DFT results

According to DFT (PBEsol), rhombohedral InGa₆N₇ [#160] (remark: doubtful) has a one-third of the trace of the high-frequency dielectric tensor of 6.654, a lattice thermal conductivity (κxx + κyy + κzz)/3 at 300 K of 84.55 W/(m·K), a lattice thermal conductivity perpendicular to the c axis at 300 K of 102.4 W/(m·K), a c-axis κ_lat at 300 K of 48.88 W/(m·K), a directionally averaged lattice thermal conductivity at 300 K without isotope scattering of 99.95 W/(m·K) and a long-wavelength index of refraction (isotropic average) of 2.579.
According to PET-OMat-S (machine-learned potential), tetragonal GaAl₄As₄Bi [#119] has a lowest zone-center optical phonon frequency (negative if imaginary) of 46.08 cm^-1, a lattice thermal conductivity (κxx + κyy + κzz)/3 at 300 K of 15.21 W/(m·K), a lattice thermal conductivity perpendicular to the c axis at 300 K of 19.15 W/(m·K) and a directionally averaged lattice thermal conductivity at 300 K without isotope scattering of 15.30 W/(m·K).
At the optB88-vdW level, ZrNbZn6 [P4/mmm] shows a volume of 16 Å³ per atom.
At the r2SCAN meta-GGA level, orthorhombic Al₃NPAs [#44] (-1% uniaxial deformation along [010]) shows a cell length a of 3.677 Å, a b of 3.642 Å, a c-axis lattice parameter of 15.23 Å, a density ρ of 3.270 g/cm³, a mean NN distance of 2.180 Å and a minimum first-shell coordination distance d_min of N of 2.019 Å.
According to r2SCAN meta-GGA, cubic YAlF₆ [#225] (+1.5% equibiaxial strain in (001)) (remark: without LO-TO splitting) has a maximum zone-center phonon frequency (no LO-TO splitting) of 636 cm^-1.
According to HSE06 hybrid DFT, K2HOCl [P21/m] (+2% uniaxial strain along [001]) has a calculated direct band gap of 5.465 eV.
According to AM05, orthorhombic NiAgCu₃ [#44] (+3% equibiaxial strain in (001), other strain components zero) has a density of states N(E) averaged over approximately EF ± 0.2 eV of 0.465 states/eV per atom.
According to mTASK, TiHg2Cu3 [P-3m1] has a density of states N(E) averaged over approximately EF ± 0.2 eV of 0.504 states/eV per atom.
At the HSE06 hybrid DFT level, SrZn2GaSi [I4mm] (+1.6% uniaxial strain along [100]) shows a calculated Eg of 0.0 eV.
According to DFT-LDA, monoclinic Ca₂VAsO₇ [#8] (+1% uniaxial deformation along [100]) has a calculated direct band gap of 3.631 eV.
At the HSE06 hybrid DFT level, triclinic Cu₄Zn₂Sn₂Se₇S [#1] (pressure: 3 GPa) shows a calculated Eg of 0.9 eV.
According to DFT-LDA, orthorhombic SnO [#29] has a volume of 18 Å³ per atom. Measurements on SnO (P4/nmm) find a volume of 17.46 Å³/atom (diffraction).
At the DFT (PBEsol) level, Zr3Pd4As4 [I-42m] shows an elastic stiffness constant C13 of 102.5 GPa, an elastic stiffness constant C33 of 157.1 GPa, an elastic stiffness constant C44 of 49.22 GPa, a Poisson's ratio (Hill) of 0.355, a polycrystalline longitudinal sound velocity of 4.742 km/s and an aggregate shear-wave velocity VS of 2.249 km/s.
At the r2SCAN meta-GGA level, CdY2Ag [Fm-3m] shows a density of states N(E) averaged over approximately EF ± 0.2 eV of 0.738 states/eV per atom, an average electron speed at the Fermi level of 4.480 10⁵ m/s, an arithmetic mean of the Voigt and Reuss shear moduli of 28.50 GPa, an aggregate Young's modulus Y (VRH) of 74.83 GPa, an elastic stiffness constant C11 of 90.52 GPa and an elastic stiffness constant C12 of 54.79 GPa.
At the PBEsol+DMFT level, trigonal MoNi₂P₂ [#164] shows a calculated Eg of 0.0 eV.
At the DFT (PBEsol) level, Cs3AgTe [P63/m] (-1.5% uniaxial strain along [0001]) shows a strain energy of 1.028 meV atom⁻¹ and an axial stress under uniaxial loading (tensile positive) of -0.427 GPa.
According to HSE12s, V2Pd [Fmmm] has a density of states N(E) averaged over approximately EF ± 0.2 eV of 0.700 states/eV per atom and an average electron speed at the Fermi level of 4.537 10⁵ m/s.
At the r²SCAN+D3(BJ) level, AlInN2 [P-4m2] (remark: without LO-TO splitting) shows a maximum zone-center phonon frequency (no LO-TO splitting) of 655 cm^-1.
According to HSE06 hybrid DFT, monoclinic SrCoS₂O₈ [#12] (cell parameters taken from BaCoS₂O₈) has a calculated Eg of 5.0 eV.
According to PET-OMat-S (machine-learned potential), orthorhombic ordered In₀.₂Al₀.₈P [#44] (remark: without LO-TO splitting) has a maximum zone-center phonon frequency (no LO-TO splitting) of 438 cm^-1.
According to DFT (PBEsol), orthorhombic RbKAuAs [#40] has a Debye temperature from elastic wave velocities of 139.6 K.
According to DFT (PBEsol), tetragonal Sc₂Rh₄CuPtB₂ [#139] has a bulk modulus of 204 GPa.
At the MS0 level, tetragonal LaCuOS [#129] shows a formation energy of -2.2 eV/atom.
At the vdW-DF2 level, LiCuS [P63/mmc] shows a formation energy of -0.8 eV/atom.